crystal  symmetry  case  functional  remark  average volume per atom [Å³ per atom]  lab value
Li3ScBi2  P-3m1, #164  -  r2SCAN  -  21  -
CuPbF6  R-3, #148  -  r2SCAN  -  14  -
BaPtSnSi2  I4mm, #107  -  mBEEF  -  22  -
SrCaSc2P2O2  Pm, #6  -  r²SCANh  -  23  -
LaAuO  P4/nmm, #129  -  PBEsol  -  20  -
SrCaNCl  P-6m2, #187  -  PET-MAD-S 1.6 (machine-learned potential)  -  21  -
Ba2AlTaO6  Fm-3m, #225  +1.5% uniaxial strain parallel to [001]  PET-OMAD-S+D3(BJ) (machine-learned potential)  -  12  -
MgHgSn2As4  I-4, #82  -  PBEsol  -  28  -
MnFe3Ag2Al6  I4mm, #107  -  r2SCAN  doubtful  14  -
Si4C3Ge  P-43m, #215  (001) biaxial strain, ε = +1%  PET-OMAD-S (machine-learned potential)  -  13  -
YZr2N3  I4/mmm, #139  -  MACE-MPA-0 (machine-learned potential)  -  13  -
Ta4TiN5  P-6m2, #187  -  OFR2  -  11  -
SrTiO3  P2_1/m, #11  -  PBEsol  -  16  SrTiO3 (Pm-3m): volume = 11.91 Å³/atom (diffraction)
Na2CdOTe  P4/mmm  -  SevenNet-0 (machine-learned potential)  -  20  -
Ta7Pt  I4/mmm, #139  -  PBEsol  -  17  -
CsRbThSnS4  P2/m  -  r²SCAN+SOC  -  31  -